- Al2GaPAs2 (P3m1): DFT-PBEsol cell volume per atom 22.0 Å³ per atom
- zinc-blende InAs (F-43m), -1.6% biaxial strain in the (001) plane: DFT-PBE cell volume per atom 29.2 Å³ per atom; vs observed: unstrained InAs (F-43m): volume 27.79 Å³/atom (diffraction)
- Co7Si4 (P-6m2): PW91 cell volume per atom 11.4 Å³ per atom
- PtNi3Si4 (Cmc21): PET-OMAD-S (machine-learned potential) cell volume per atom 12.7 Å³ per atom
- ordered Ge0.75Si0.25 (P3m1): Tersoff (force field) cell volume per atom 21.9 Å³ per atom
- LuLaO3 (P21/m): MACE-MPA-0 (machine-learned potential) cell volume per atom 14.6 Å³ per atom
- zinc-blende InSb (F-43m): WC cell volume per atom 35.2 Å³ per atom; vs observed: volume 33.85 Å³/atom (diffraction)
- NiPdPtFe (Pmmm), +0.75% biaxial strain parallel to (010): PET-OMat-S (machine-learned potential) cell volume per atom 13.7 Å³ per atom
- P2WO6 (Cmce): DFT (LDA) cell volume per atom 13.4 Å³ per atom
- Zr2CaPbO6 (P4/mmm): MACE-MPA-0 (machine-learned potential) cell volume per atom 14.6 Å³ per atom
- PdMn (R-3m): PET-OMat-S (machine-learned potential) (remark: not the ground state) cell volume per atom 15.1 Å³ per atom; vs observed: PdMn (P4/mmm): volume 14.84 Å³/atom (diffraction)
- ZrLi2TeO6 (R3), -1.6% biaxial strain parallel to (0001): LDA+SOC cell volume per atom 10.2 Å³ per atom; vs observed: unstrained ZrLi2TeO6 (R3): volume 10.69 Å³/atom (diffraction)
- ReFe2 (P63/mmc): SevenNet-l3i5 (machine-learned potential) cell volume per atom 11.8 Å³ per atom
- Ti4CN3 (C2/m): GFN1-xTB (tight binding) cell volume per atom 9.4 Å³ per atom
- Al4NPSb2 (R3m), external pressure of 1 GPa: PET-MAD-S 1.6 (machine-learned potential) cell volume per atom 21.6 Å³ per atom
- VWS2Se2 (P3m1), +1.2% biaxial strain parallel to (0001): rev-vdW-DF2 cell volume per atom 19.2 Å³ per atom
- NiRu5Ta2Ti2 (P4mm), uniaxial [100] strain of -2.4%: PET-OMat-S (machine-learned potential) cell volume per atom 14.7 Å³ per atom
- Mo3Ti3Hf2N8 (Pm), uniaxial [001] strain of +1%: DFT-PBE cell volume per atom 10.6 Å³ per atom
- Ta2NbCrN4 (P3m1), -2.25% biaxial strain in the (11-20) plane: SevenNet-0 (machine-learned potential) (remark: doubtful: it relaxed to a cell whose proportions differ from the given one's by over 8%) cell volume per atom 11.9 Å³ per atom
- Al2PdLi (Fm-3m): WC cell volume per atom 14.0 Å³ per atom; vs observed: volume 13.81 Å³/atom (diffraction)
- cotunnite-type ZrO2 (Pnma): PET-OMat-S (machine-learned potential) cell volume per atom 10.3 Å³ per atom; vs observed: ZrO2 (P21/c): volume 11.74 Å³/atom (diffraction)
- B3NPAs (P3m1): DFT (LDA) cell volume per atom 10.2 Å³ per atom
- GaIn2LuO6 (R3): PET-MAD-S 1.6 (machine-learned potential) cell volume per atom 12.0 Å³ per atom
- PdCoOSe (R3m): SevenNet-l3i5 (machine-learned potential) cell volume per atom 15.4 Å³ per atom